Calculated properties

We ran r2SCAN on orthorhombic SnTi3 (-1% axial strain in the [010] direction) and found that its density of states within about 0.2 eV of the Fermi level is 0.876 states/eV per atom, its energy relative to the unstrained cell is 1.020 meV/atom and its uniaxial stress, positive in tension is -1.323 GPa.
When a 2D slab of NbTe4W (in-plane strain: +2%, biaxial) is calculated with r2SCAN, the density of states within about 0.2 eV of the Fermi level is 0.484 states/eV per atom and the mean in-plane stress, positive in tension is 1.649 N/m.
Experimentally, GeMnRu2 (Fm-3m) has an ordered moment of 3.8 μB (for Mn, neutron diffraction). We ran r2SCAN on full-Heusler GeMnRu2 (remark: not the ground state) and found that its density of states within about 0.2 eV of the Fermi level is 0.604 states/eV per atom, its mean Fermi velocity is 3.390 10⁵ m/s, its spin polarisation near the Fermi level is 89.58 % and its largest spin moment on one atom is 3.264 μB.
We ran rSCAN on rhombohedral TiW [R-3m, rhombohedral] and found that its density of states within about 0.2 eV of the Fermi level is 1.396 states/eV per atom and its mean Fermi velocity is 3.941 10⁵ m/s.
When cubic NbO3Sr is calculated with LDA, the density of states within about 0.2 eV of the Fermi level is 0.246 states/eV per atom.
When MgZnCu [Imma] (+1.2% uniaxial strain along [100]) is calculated with LDA, the density of states within about 0.2 eV of the Fermi level is 0.231 states/eV per atom.
When cubic AlCo [Pm-3m, cubic] (at the lattice parameters of IrAl) is calculated with revTPSS, the density of states within about 0.2 eV of the Fermi level is 0.540 states/eV per atom, the mean Fermi velocity is 3.027 10⁵ m/s and the largest spin moment on one atom is 0.183 μB.
When monoclinic GePd4Si [C2/m, monoclinic] is calculated with PBEsol, the density of states within about 0.2 eV of the Fermi level is 0.479 states/eV per atom.